At the DFT (r2SCAN) level, In6P4SbAs (space group Cm) (+1.5% isotropic strain within the (010) plane) shows a cell volume per atom of 28.2 Å^3/atom.
At the rVV10 level, PtSnVSe6 (space group Cm) shows a cell volume per atom of 23.4 Å^3/atom.
According to hybrid DFT (HSE06), GaV (space group Cmcm) has a cell volume per atom of 13.9 Å^3/atom.
In the lab, unstrained BeO (P42/mnm) shows a volume of 6.97 Å³/atom (diffraction). At the DFT-PBEsol level, BeO (space group P42/mnm) (-1% isotropic strain within the (110) plane) shows a cell volume per atom of 7.0 Å^3/atom.